compound	symmetry	system	expt.	theory	remark	result
Ag$_2$IrF$_6$	P$\bar{3}$1m, no. 162	-	-	r2SCAN	-	unit-cell edge length a 5.572 angstrom; cell length c 4.920 angstrom
La6GeTe3S2	C2/m	P substituting for Te (site 2 of 2), 1 in 9	-	r2SCAN	-	unit-cell edge length a 7.590 angstrom; b-axis length 13.11 angstrom; cell length c 7.766 angstrom; average bond length at the dopant site (6 nearest neighbors) 3.056 angstrom; per-atom volume change ΔV/V$_0$ -1.052 %
1T-zirconium ditelluride	-	-	a = 3.95, c = 6.63 Å (octahedral, metal-rich sample)	r2SCAN+D3(BJ)	-	unit-cell edge length a 3.980 angstrom; cell length c 6.727 angstrom
Sc4In3N7	Imm2	-	-	r2SCAN	-	unit-cell edge length a 3.237 angstrom; b-axis length 4.584 angstrom; cell length c 22.52 angstrom
K$_2$NiO$_2$	I4/mmm, no. 139	-	a = 3.953, c = 12.838 Å (diffraction)	HSE06	-	unit-cell edge length a 3.960 angstrom; cell length c 12.88 angstrom; density 2.777 g/cm^3; mean nearest-neighbor separation 2.101 angstrom; minimum interatomic distance 1.689 angstrom
Ca$_2$Ga$_2$O$_5$	Ima2, no. 46	calcium-site cadmium, site fraction 1/8	-	HSE06	-	unit-cell edge length a 14.51 angstrom; b-axis length 5.575 angstrom; cell length c 5.371 angstrom; average bond length at the dopant site (7 nearest neighbors) 2.442 angstrom; per-atom volume change ΔV/V$_0$ -0.306 %
VPd$_5$Cu$_4$	P4/mmm, no. 123	-	-	r2SCAN	-	unit-cell edge length a 3.027 angstrom; cell length c 14.70 angstrom; density 10.32 g/cm^3; mean nearest-neighbor separation 2.588 angstrom; minimum interatomic distance 2.569 angstrom
AlB2-type yttrium disilicide	-	silicon-site arsenic, 6.25% As substitution	-	r2SCAN	-	unit-cell edge length a 4.111 angstrom; cell length c 3.968 angstrom; average bond length at the dopant site (3 nearest neighbors) 2.484 angstrom; per-atom volume change ΔV/V$_0$ 1.184 %
MgHfFe$_4$	F$\bar{4}$3m, no. 216	-	-	PBEsol	-	unit-cell edge length a 6.810 angstrom
PdAu2Cu4Sn5	P3m1	Mn substituting for Cu (site 1 of 4), 1 in 12	-	r2SCAN	-	unit-cell edge length a 4.171 angstrom; cell length c 15.51 angstrom; average bond length at the dopant site (8 nearest neighbors) 2.721 angstrom; per-atom volume change ΔV/V$_0$ 0.700 %
molybdenum mononitride	P6$_3$/mmc, no. 194	nitrogen-site chlorine, 6.25% Cl substitution	-	r2SCAN	-	unit-cell edge length a 2.879 angstrom; cell length c 11.53 angstrom; average bond length at the dopant site (6 nearest neighbors) 2.347 angstrom; per-atom volume change ΔV/V$_0$ 3.112 %
MnFe$_2$Pt$_2$Ni	P4/mmm, no. 123	iron-site silver (site 3 of 3), site fraction 1/16	-	r2SCAN	not the ground state	unit-cell edge length a 3.917 angstrom; cell length c 10.62 angstrom; average bond length at the dopant site (12 nearest neighbors) 2.766 angstrom; per-atom volume change ΔV/V$_0$ 0.863 %
Ca$_4$Au$_8$SO$_{15}$	P1, no. 1	-	-	HSE06	-	unit-cell edge length a 6.629 angstrom; b-axis length 6.707 angstrom; cell length c 8.663 angstrom
LaTaO4	I41/a	-	-	PBEsol	-	unit-cell edge length a 5.377 angstrom; cell length c 11.46 angstrom; density 7.696 g/cm^3; mean nearest-neighbor separation 1.978 angstrom; minimum interatomic distance 1.878 angstrom
α-B	R-3m	Li substituting for B (6-fold site), 1 in 48	-	HSE06	-	unit-cell edge length a 4.833 angstrom; cell length c 12.64 angstrom; average bond length at the dopant site (6 nearest neighbors) 2.040 angstrom; per-atom volume change ΔV/V$_0$ 0.359 %
Nb$_3$In	P4/mmm, no. 123	-	-	r2SCAN	-	unit-cell edge length a 3.435 angstrom; cell length c 6.391 angstrom; density 8.668 g/cm^3; mean nearest-neighbor separation 2.872 angstrom; mean interatomic distance between niobium and its 9 nearest neighbouring atoms 2.899 angstrom
Sr4RuGaO8	Cmmm	-	-	PBEsol	not the ground state	unit-cell edge length a 5.510 angstrom; b-axis length 12.37 angstrom; cell length c 5.510 angstrom
WPt2Cu	P4/mmm	-	-	r2SCAN	-	unit-cell edge length a 2.781 angstrom; cell length c 7.455 angstrom
K2HfTeO6	Fm-3m	Ta substituting for Hf, 1 in 4	-	r2SCAN	-	unit-cell edge length a 8.026 angstrom; average bond length at the dopant site (6 nearest neighbors) 1.997 angstrom; per-atom volume change ΔV/V$_0$ 0.695 %
Zr$_5$Pt$_3$	P6$_3$/mcm, no. 193	-	a = 8.182, c = 5.384 Å (hexagonal Mn5Si3-type, 300 K, powder XRD)	r2SCAN	-	unit-cell edge length a 8.273 angstrom; cell length c 5.371 angstrom
MgTaRuCo	F-43m	-	-	PBEsol	-	unit-cell edge length a 6.081 angstrom
Cr3Si-type trimolybdenum silicide	-	molybdenum-site lanthanum, site fraction 1/24	-	PBEsol	-	unit-cell edge length a 4.905 angstrom; average bond length at the dopant site (14 nearest neighbors) 2.925 angstrom; per-atom volume change ΔV/V$_0$ 2.696 %
PbZn$_3$S$_4$	P$\bar{4}$3m, no. 215	lead-site indium, site fraction 1/4	-	r2SCAN	-	unit-cell edge length a 5.671 angstrom; average bond length at the dopant site (4 nearest neighbors) 2.508 angstrom; per-atom volume change ΔV/V$_0$ -1.151 %
zinc-blende AlP	F-43m	W substituting for Al, 1 in 27	-	r2SCAN	-	unit-cell edge length a 5.482 angstrom; average bond length at the dopant site (4 nearest neighbors) 2.389 angstrom; per-atom volume change ΔV/V$_0$ 0.141 %